DFT results

crystal & symmetry & system & method & volume [Å³/atom] & expt. \\
\hline
Ba$_3$O$_2$Se & P$\bar{3}$m1 & - & PBEsol & 25.1 & - \\
Ba$_3$ZrSn$_2$O$_9$ & P4/mmm & - & rigid-ion Morse (force field) & 14.3 & - \\
8H-ZnS & - & at p = 6 GPa & SevenNet-0+D3(BJ) (machine-learned potential) & 18.2 & ZnS (8-layer polytype, P63mc) at ambient pressure: volume 19.71 Å³/atom (diffraction) \\
Ca2TiSnO6 & P4/mmm & at 3 GPa & PBEsol & 12.0 & - \\
In$_2$Ga$_3$P$_2$As$_3$ & Imm2 & at p = 4 GPa & PBEsol & 22.5 & - \\
PtNi$_5$ & Cmmm & +2% axial strain in the [001] direction & PBE & 11.8 & - \\
Au$_6$GaAlH$_{12}$ & R$\bar{3}$m & - & PBEsol & 13.2 & - \\
Li$_4$Cl$_3$Br & P4/mmm & - & PBEsol & 17.9 & - \\
Ca$_3$MnO$_4$ & C2/m & - & LDA+U & 12.4 & - \\
Co$_2$AgCu & R3m & ε$_{biax}$ = +2% in the (0001) plane & SevenNet-0 (machine-learned potential) & 13.3 & - \\
HfGe4SiN8 & R3m & -0.8% biaxial strain in the (10-10) plane & SevenNet-0 (machine-learned potential) & 10.5 & - \\
Si4CGe3 & Amm2 & -0.8% uniaxial strain along [010] & PBEsol & 18.2 & - \\
TiCu & P3m1 & - & EAM (force field) & 15.3 & TiCu (P4/mmm): volume 14.08 Å³/atom (diffraction) \\
PbCdSSe & R3m & -2% uniaxial strain along [0001] & revTPSS & 24.3 & - \\
SiWO5 & I4mm & - & PBE & 15.0 & - \\
kesterite Ag$_2$ZnSnS$_4$ & - & - & PBEsol & 22.3 & - \\